Calculations on wurtzite CdSe [P63mc, no. 186] (+1% biaxial strain parallel to (10-10)) with PET-OMat-S (machine-learned potential) yield a mean atomic volume of 30.2 Å3/atom. As measured, unstrained CdSe (P63mc) has a volume of 28.05 Å³/atom (diffraction).

With BEEF-vdW, we obtain for In4AlP5 [Imm2, no. 44] a mean atomic volume of 25.4 Å3/atom.

With r²SCAN+rVV10, we obtain for Ga2Al4N5P [P3m1, no. 156] (+1.5% biaxial strain parallel to (11-20)) a mean atomic volume of 12.2 Å3/atom.

With DFT (PBEsol), we obtain for In2Te [Cmcm] (+2% biaxial strain in the (100) plane) a mean atomic volume of 30.2 Å3/atom.

With r²SCAN+rVV10, we obtain for PbClI [P3m1, no. 156] a mean atomic volume of 36.1 Å3/atom.

With rev-vdW-DF2, we obtain for ScTaO4 [C2/c, no. 15] a mean atomic volume of 11.1 Å3/atom.

Calculations on YAl3N4 [R3m] with DFT (r2SCAN) yield a mean atomic volume of 12.2 Å3/atom.

Calculations on Ag2GeS2Se [Cmc21, no. 36] with r²SCAN+D3(BJ)-ATM yield a mean atomic volume of 23.2 Å3/atom.

Calculations on SiGe13 [I-4m2, no. 119] with DFT (PBEsol) yield a mean atomic volume of 22.6 Å3/atom.

Calculations on Ag3BiS4 [I-42m, no. 121] with DFT (r2SCAN) yield a mean atomic volume of 24.9 Å3/atom.

Calculations on L12 VPd3 (+2.4% biaxial strain parallel to (111)) with SevenNet-0 (machine-learned potential) (remark: not the ground state) yield a mean atomic volume of 15.3 Å3/atom. In the lab, unstrained VPd3 (I4/mmm) shows a volume of 14.34 Å³/atom (diffraction).

With DFT (PBEsol), we obtain for Ca3Zn2Ga [P4/mmm, no. 123] a mean atomic volume of 23.6 Å3/atom.